Simulation summary

Calculations on Li12PtMo5O24 (space group P1) with DFT-HSE06 yield a volume of 13.3 Å³ per atom. With DFT-r2SCAN, we obtain for MnGe2O6 (space group Pbcn) a volume of 9.1 Å³ per atom. With HSEsol, we obtain for Cu2SiSe3 (space group Cc) a volume of 20.3 Å³ per atom. Calculations on Mo7Se8 (space group P31) with DFT-r2SCAN yield a volume of 21.1 Å³ per atom. Calculations on LiSbTeO6 (space group P-31c) with DFT-r2SCAN yield a volume of 12.2 Å³ per atom. With DFT-r2SCAN, we obtain for Th3InN (space group Pm-3m) a volume of 25.1 Å³ per atom. With DFT-r2SCAN, we obtain for NaSrGaO3 (space group Cc) a volume of 15.5 Å³ per atom. With vdW-DF-cx, we obtain for GeSb4Se7 (space group P-3m1) a volume of 25.7 Å³ per atom. With r²SCAN+U+rVV10, we obtain for copper(II) hydrogen sulfate (space group P21/c) a volume of 10.9 Å³ per atom. As measured, ScAlO3 (Pnma) has a volume of 9.30 Å³/atom (283 K, diffraction). Calculations on ScAlO3 (space group Pnma) with DFT-r2SCAN yield a volume of 10.3 Å³ per atom. With DFT-r2SCAN, we obtain for NaSc6N2 (space group P3) a volume of 20.5 Å³ per atom. With DFT-r2SCAN, we obtain for SrPdSnSe2S2 (space group P4/nbm) a volume of 26.7 Å³ per atom.